Calculated properties

WC-type RuB by DFT (PBE) -> calculated band gap 0.00 eV
LiYSe2 (space group P63mc) by r²SCAN+rVV10 -> average volume per atom 25.0 Å3/atom
Mn2RhBe3 (space group P63/mmc) by DFT (r2SCAN) -> average volume per atom 11.0 Å3/atom
PbB2O3F2 (space group No. 45) by r²SCAN+rVV10 -> calculated density 6.20 g/cc, ΔE vs. competing phases 31 meV/atom, cohesive energy 5.86 eV per atom
RbLuW2O8 (space group No. 164) by hybrid DFT (HSE06) -> net spin moment 0.00 μB per atom
MoBe4C3 (space group No. 166) by DFT (r2SCAN) -> average volume per atom 7.6 Å3/atom
Mn2F7 (space group No. 5) by r²SCAN+U -> ΔEf -2.58 eV per atom
VCrBe4 (space group No. 164) by DFT (r2SCAN) -> largest atomic magnetic moment 2.46 μB, saturation magnetization 0.00 T, magnitude of the spin polarisation P at the Fermi energy 0.0 %, ferromagnetic stabilization energy relative to the lowest competing magnetic order -129 meV per magnetic atom
NiOsO4 (space group No. 63) by DFT (r2SCAN) -> average volume per atom 12.4 Å3/atom
Sc4PtB2As (space group I4/mcm) by DFT (r2SCAN) (remark: the magnetic order is undecided) -> net spin moment 0.09 μB per atom
Rb2TiBr4F2 (space group No. 139) by r²SCAN+rVV10 -> ΔEf -2.30 eV per atom
CsK3B12H32 (space group No. 25) by DFT (r2SCAN) -> calculated band gap 6.11 eV
Li2TeI6 (space group No. 148) by optB86b-vdW -> net spin moment 0.00 μB per atom
MgNiN (space group No. 123) by DFT (r2SCAN) -> incompressibility 139 GPa
Cs3SbS4 (space group No. 62) by hybrid DFT (HSE06) -> calculated lowest direct bandgap 3.42 eV
Pb2ZrTiO6 (space group No. 99) by hybrid DFT (HSE06) -> calculated lowest direct bandgap 3.97 eV, calculated density 7.81 g/cc, ΔE vs. competing phases 28 meV/atom
Sc3Se2Br5 (space group No. 12) by rev-vdW-DF2 -> ΔEf -1.70 eV per atom
ErCl3 (space group No. 12) by hybrid DFT (HSE06) (remark: 4f levels left out) -> calculated lowest direct bandgap 6.08 eV
Fe4RuRh3 (space group No. 123) by DFT (r2SCAN) -> ΔE vs. competing phases 24 meV/atom, cohesive energy 5.33 eV per atom, DOS at EF 0.49 per eV per atom
Au3AlCl6 (space group C2/m) by r²SCAN+rVV10 -> calculated density 6.22 g/cc, ΔE vs. competing phases 58 meV/atom, cohesive energy 3.18 eV per atom
Na3Au(CO3)2 (space group No. 12) by DFT (r2SCAN) -> average volume per atom 13.7 Å3/atom
K2Cr2HAsO10 (space group No. 144) by r²SCAN+rVV10 -> ΔEf -1.78 eV per atom
HoLuS3 (space group No. 155) by r²SCAN+rVV10 -> average volume per atom 24.1 Å3/atom
monoclinic BiCrO3 by DFT (r2SCAN) -> largest atomic magnetic moment 2.39 μB, saturation magnetization 0.00 T, ferromagnetic stabilization energy relative to the lowest competing magnetic order -32 meV per magnetic atom [lab value: ordered moment 2.55 μB (for Cr, by neutron diffraction), saturation moment per atom 0.01 μB (in a saturating field, approximate weak net moment of antiferromagnet, below 120 K)]
LiAlH4 (space group P3121) by DFT (r2SCAN) -> net spin moment 0.00 μB per atom
Na5LiSi2O7 (space group No. 1) by hybrid DFT (HSE06) -> calculated band gap 5.42 eV
ZnGe2P2 (space group No. 141) by hybrid DFT (HSE06) -> calculated lowest direct bandgap 0.17 eV
KGaRuO4 (space group No. 5) by DFT (PBE) -> calculated band gap 0.33 eV
DyReB3 (space group No. 11) by DFT (PBE) -> ΔEf -0.53 eV per atom
Cs2ThO3 (space group No. 193) by DFT (r2SCAN) -> net spin moment 0.00 μB per atom
Zr2RuPtSb2 (space group No. 122) by DFT (r2SCAN) -> net spin moment 0.00 μB per atom
Cu(OH)F (space group No. 14) by hybrid DFT (HSE06) -> calculated lowest direct bandgap 3.91 eV